We ran PET-OMAD-S+D3(BJ) (machine-learned potential) on MgZrCSe (space group No. 156) and found that its lowest optical-branch frequency at the BZ center (negative for an imaginary mode) is 83.40 1/cm.
We ran DFT (LDA) on ZrTiGeSi3 (space group C2) (+2% biaxial strain in the (001) plane) and found that its theoretical bandgap is 0.00 eV.
When PbWO$_{4}$ (lead(II) tungstate) (space group No. 141) is calculated with DFT-r2SCAN, the directional harmonic mean hole mass ⟨1/m$_{h}$*⟩⁻¹ is 0.732 m_e, the modulus of rigidity (Hill average) is 16.47 GPa, the polycrystalline Young's modulus (Hill) is 45.87 GPa, the elastic stiffness coefficient c$_{11}$ is 116.4 GPa and the elastic stiffness coefficient c$_{12}$ is 33.48 GPa.
When MgS$_{2}$ (space group No. 166) (+4.5% shear strain between [0001] and [1-100]) is calculated with GW (G₀W₀@PBE), the theoretical minimum direct band gap is 2.459 eV.
When NaCoZr$_{2}$F$_{11}$ (space group No. 12) (+2% uniaxial strain along [010]) is calculated with DFT-PBEsol, the cell volume per atom is 14.3 Å³ per atom. Measurements on unstrained NaCoZr2F11 (C2/m) find a volume of 13.98 Å³/atom (293 K, diffraction).
We ran DFT-PBEsol on rock-salt vanadium(II) oxide (space group No. 225) and found that its DOS at E$_{F}$ is 1.078 states/eV per atom and its average band velocity magnitude at E$_{F}$ is 4.748 10⁵ m/s.
When KCaCO$_{3}$F (space group No. 187) is calculated with DFT-r2SCAN, the electron band mass is 0.61 m_e.
We ran DFT-PBEsol on MgTi4O8 (space group R-3m) (+1% biaxial strain in the (0001) plane) and found that its unit cell dimension a is 6.014 angstrom, its cell parameter along the c axis is 13.97 angstrom, its volumetric mass density is 3.912 g cm⁻³, its mean NN distance is 2.003 angstrom, its shortest Mg–neighbor distance in the first coordination shell is 2.153 angstrom and its d$_{max}$ from Mg to its first coordination shell is 2.153 angstrom.